How well do first-principles methods describe herderite (CaBe(PO4)F)?

### Density
| source | value | notes |
|---|---|---|
| measured | 2.94 g/cm³ | herderite, X-ray |
| r2SCAN meta-GGA | 3.06 g/cm³ | calculated |

### Volume
| source | value | notes |
|---|---|---|
| measured | 11.29 Å³/atom | diffraction |
| r2SCAN meta-GGA | 11.05 Å³/atom | calculated |